tetragonal InAl3P4 in I-42m, no. 121
functional: evGW0 from r2SCAN
evGW0 direct band gap: 2.77 eV

monoclinic Na2CdSiSe4 in Pc, no. 7
functional: HSE06
theoretical energy gap: 3.0 eV

Y5Ge6 in Cmmm
functional: r²SCAN
formation energy from the elements: -0.9 eV atom⁻¹

tetragonal Fe5Pt4 in I4/mmm, no. 139
functional: r²SCAN
maximum local magnetic moment: 3.20 μ_B
net magnetization: 1.59 T
absolute value of the spin polarization at EF: 55 %
magnetic energy difference ΔE = E_other − EFM (lowest-energy other order): 96 meV per magnetic atom

orthorhombic BaCuScTe3 in Cmcm, no. 63
functional: r2SCAN+rVV10
formation energy from the elements: -1.4 eV atom⁻¹

triclinic BiB7O12 in P1, no. 1
functional: r²SCAN
formation energy from the elements: -2.4 eV atom⁻¹

orthorhombic Ba2ScInTe5 in Cmc2_1, no. 36
functional: r2SCAN+rVV10
formation energy from the elements: -1.5 eV atom⁻¹

CaAs2O6 in P-31m, interstitial H
functional: the study of a defect in DD-RSH-CAM (with r2SCAN+rVV10's lattice and size correction)
DD-RSH-CAM donor ionization energy of interstitial hydrogen (level below EC): 1.86 eV
acceptor charge transition level (CTL) of the defect above EV in DD-RSH-CAM: 6.10 eV
DD-RSH-CAM energy separation between the deepest defect level and the nearer of the VBM and CBM: 1.86 eV
H⁺ interstitial formation energy for EF at the top of the valence band (DD-RSH-CAM, chemical potential set by H2 gas): -3.92 eV

orthorhombic BaSi2 in Pnma
functional: r²SCAN
formation energy from the elements: -0.5 eV atom⁻¹
experiment: formation enthalpy -36.6 kcal/mol (298 K)

rhombohedral Ni4Al3Ge(10-11) in R3, no. 146, slab: large
functional: BEEF-vdW, on RPBE's structures
BEEF-vdW chlorine adsorption energy E_ads: -1.53 eV
E_ads of OH (BEEF-vdW): -1.03 eV
ΔΔE_ads(Cl − OH) from DFT with BEEF-vdW: -0.50 eV

tetragonal Li2OsSi in I4/mmm, no. 139
functional: r²SCAN
formation energy from the elements: -0.2 eV atom⁻¹

monoclinic BaAcSiO3N(101) in P2_1/c, no. 14
functional: r²SCAN
r²SCAN adsorption energy E_ads of molecularly adsorbed H2: -0.14 eV

orthorhombic AuGe2 in Cmcm, no. 63
functional: r²SCAN
bulk modulus B: 71 GPa

orthorhombic La2RuSi3 in Fmmm, no. 69
functional: r²SCAN
formation energy from the elements: -0.8 eV atom⁻¹

hexagonal Y(BF4)3 in P6_3/m, no. 176
functional: r²SCAN
magnetization M: 0.0 μB/atom

tetragonal CsSrRu2Rh2Ge2As2 in P-4m2, no. 115
functional: r²SCAN
formation energy from the elements: -0.7 eV atom⁻¹

monoclinic Sr16YHf7O32 in Pm, no. 6
functional: PBE0
remark: the magnetic order is undecided
magnetization M: 0.0 μB/atom

monoclinic Lu2UTiO8 in C2, no. 5
functional: HSE06
magnetization M: 0.0 μB/atom

rhombohedral Mg2Ni3Cu(01-12) in R-3m, no. 166, without spin polarization
functional: r²SCAN
work function: 4.1 eV

hexagonal Lu2ZnSe4 in P6_3mc, no. 186
functional: r2SCAN+rVV10
theoretical minimum direct energy gap: 1.23 eV

orthorhombic NaLi3TiTeSe3 in Pnma, no. 62
functional: the study of doping limits (r2SCAN+rVV10, against HSE06's band edges)
p-type doping limit relative to the valence band maximum: 1.11 eV
n-type doping limit (E_CBM − EF): 0.74 eV
lesser of the p-type doping limit above EV and the n-type doping limit below EC: 0.74 eV

orthorhombic Zn2TiON2 in Cmc2_1, no. 36
functional: HSE06
volume: 12 Å^3/atom

KMg3AsTe2 in P63/mmc
functional: r²SCAN
magnetization M: 0.0 μB/atom

LiNbO3-type MgSnO3(11-20), against: InP
functional: HSE06, as a correction to r2SCAN
IP_HSE06: 9.05 eV
depth of the HSE06 conduction band minimum below the vacuum level: 4.91 eV

orthorhombic Sc4ThGeN3 in Cmcm, no. 63
functional: r²SCAN
theoretical density: 6.06 g/cc
cohesive energy: 6.13 eV atom⁻¹
DOS(EF): 0.453 per eV per atom

WZ AlAs(10-10), against: CdTe
functional: r2SCAN+rVV10
ionization energy (IE) calculated with a semilocal XC functional: 5.57 eV
electron affinity (semilocal DFT): 3.48 eV
experiment: AlAs (F-43m): ionisation energy 6 eV, electron affinity 3.5 eV (300 K)

Ca2Si5N8 in Cc
functional: HSE06
theoretical energy gap: 4.7 eV
experiment: optical gap 4.44 eV (monoclinic)

monoclinic Ti12O23(O2) in Cm, no. 8
functional: HSE06
theoretical energy gap: 3.9 eV

Na2Sc5S6 in R-3m
functional: r2SCAN+rVV10
shear modulus μ: 21 GPa
E: 56 GPa

tetragonal SnGe4(112) in I4_1/a, no. 88
functional: r2SCAN+rVV10
surface energy per unit area: 1.1 J/m²

orthorhombic LuFeO3
functional: HSE06
theoretical energy gap: 3.7 eV
experiment: optical gap 2.06 eV (taking the gap as direct, at an unstated temperature, from a Tauc plot of absorbance, on a powder)

monoclinic HgZnGa3As3Se2 in Cm, no. 8
functional: r2SCAN+rVV10
shear modulus μ: 34 GPa
E: 87 GPa